| compound | symmetry | system | lab value | functional | remark | result |
|---|---|---|---|---|---|---|
| NiGe4 | P3_121, trigonal | biaxially strained by +2% in the (0001) plane, cell otherwise fixed | - | WC | - | density of states N(E) averaged over approximately EF ± 0.4 eV 0.392 states/eV per atom |
| In4AgNi3 | Im-3m, cubic | - | - | DFT (LDA) | doubtful | density of states N(E) averaged over approximately EF ± 0.4 eV 0.443 states/eV per atom |
| ZnV2O4 | I41/amd | +2% biaxial strain in the (100) plane | unstrained ZnV2O4 (I41/amd): ordered moment = 0.65 μB (for V, 1.8 K, neutron powder diffraction) | DFT-PBEsol | - | density of states N(E) averaged over approximately EF ± 0.4 eV 0.641 states/eV per atom; largest atomic spin magnetic moment 1.583 Bohr magnetons; strain energy 7.472 meV/atom; average in-plane stress (σxx + σyy)/2 (tensile > 0) 5.985 GPa |
| VLaSrO4 | Cmcm, orthorhombic | - | - | DFT-PBEsol | - | density of states N(E) averaged over approximately EF ± 0.4 eV 0.334 states/eV per atom; DOS spin polarization near EF 53.57 %; isotropic shear modulus μ (Hill approximation) 77.01 GPa; Young's modulus (Voigt–Reuss–Hill average) 198.3 GPa; highest phonon frequency at q = 0 for the cell used in the calculation 663.2 cm^-1; largest atomic spin magnetic moment 1.270 Bohr magnetons |
| Ag4Ga4Se7Te | P3m1 | on the lattice of In4Ga4Se7Te | - | r²SCAN+D3(BJ) | - | density of states N(E) averaged over approximately EF ± 0.4 eV 0.668 states/eV per atom |
| Lu6Se5 | C2/m | on the lattice of Sc6Se5 | - | DFT-HSE06 | - | density of states N(E) averaged over approximately EF ± 0.4 eV 0.408 states/eV per atom |
| VAu2BaSe4 | I222, orthorhombic | AFM stacking of FM (110) layers | - | DFT-r2SCAN | - | density of states N(E) averaged over approximately EF ± 0.4 eV 0.255 states/eV per atom; largest atomic spin magnetic moment 1.203 Bohr magnetons |
| NiSiP2 | Ima2, orthorhombic | - | - | DFT-r2SCAN | - | density of states N(E) averaged over approximately EF ± 0.4 eV 0.461 states/eV per atom |
| CoZrSi | Pnma, orthorhombic | +3% isotropic strain within the (100) plane | - | HISS | - | density of states N(E) averaged over approximately EF ± 0.4 eV 0.430 states/eV per atom; strain energy 30.06 meV/atom; average in-plane stress (σxx + σyy)/2 (tensile > 0) 10.65 GPa |
| Ti3C | Pnma, orthorhombic | - | - | r²SCAN+rVV10 | - | density of states N(E) averaged over approximately EF ± 0.4 eV 0.654 states/eV per atom |
| copper aluminate spinel | - | at a pressure of 9 GPa | - | DFT-r2SCAN | - | density of states N(E) averaged over approximately EF ± 0.4 eV 0.416 states/eV per atom; DOS spin polarization near EF -96.54 %; largest atomic spin magnetic moment 0.672 Bohr magnetons |
| Ta6Te | C2/c, monoclinic | - | - | HISS | - | density of states N(E) averaged over approximately EF ± 0.4 eV 0.417 states/eV per atom |